Simulation summary

At the GGA-PBE level, ordered Sn0.5Si0.5C (space group P-4m2, no. 115) (+3% biaxial strain parallel to (110)) shows an energy relative to the unstrained cell of 21.01 meV/atom and a mean in-plane stress, positive in tension of 8.148 GPa.
At the GGA-PBE level, C1 In2 O1 (space group P3m1, no. 156) shows an elastic Debye temperature of 301.5 K.
According to HSE, As2 Ga3 Sb1 (space group Cm, no. 8) has a theoretical band gap of 0.73 eV.
At the GGA-PBE level, Ge2 Pt3 Si1 Ti3 (space group C2221, no. 20) shows a formation energy of -0.88 eV per atom.
At the SevenNet-l3i5+D3(BJ) (machine-learned potential) level, Br1 F1 Li1 Rb1 (space group R3m, no. 160) shows a volume of 21.7 Å³ per atom.
At the PET-OMat-S (machine-learned potential) level, Co2 Ru1 Si1 (space group Fm-3m, no. 225) shows a lowest optical phonon at the zone centre (negative if imaginary) of 163.1 cm⁻¹.
At the HSE level, germanium(II) telluride (space group F-43m, no. 216) (remark: doubtful: the step to a band edge, which was taken from another method's bands, may not hold here) shows a theoretical band gap of 0.00 eV. Measurements on GeTe (R3m) find an optical gap of 0.8 eV (crystalline, approximate absorption edge, probably Burstein-shifted above the true gap).
According to GGA-PBEsol, K3Sb (space group P63/mmc) (remark: without LO-TO splitting) has a highest zone-center phonon of 132 cm⁻¹.
At the vdW-DF2 level, AlB2-type yttrium disilicide (at the lattice parameters of YGa2) shows a density of states within about 0.2 eV of the Fermi level of 0.635 states/eV per atom and a mean Fermi velocity of 6.348 10⁵ m/s.
According to MACE-MPA-0 (machine-learned potential), In1 N7 Sc6 (space group Immm, no. 71) (pressurized to 12 GPa) has a volume of 11.1 Å³ per atom.
At the LDA level, Ba1 O6 S1 Sn1 (space group F-43m, no. 216) shows a formation energy of -1.70 eV per atom.
According to GGA-PBEsol, I1 Mg1 Sc1 Se2 (space group I-4m2, no. 119) has a lowest optical phonon at the zone centre (negative if imaginary) of 34.32 cm⁻¹, a mean electronic relative permittivity of 5.926 and a long-wavelength refractive index (mean over directions) of 2.434.
According to GGA-PBEsol, RbScTa2O6 (space group I-42m) has a density of states within about 0.2 eV of the Fermi level of 0.627 states/eV per atom.
According to HSE03, ordered Ba0.5Sr0.5ZrO3 (space group Fm-3m, no. 225) has a theoretical smallest direct gap of 4.518 eV.
According to PBE+D3(BJ), rhombohedral diantimony triselenide has a volume of 26.2 Å³ per atom. In the lab, Sb2Se3 (Pnma) shows a volume of 27.09 Å³/atom (diffraction).
According to GGA-PBEsol, ordered ZnGa0.5In1.5O4 (space group R-3m, no. 166) has an electron effective mass of 0.19 electron masses.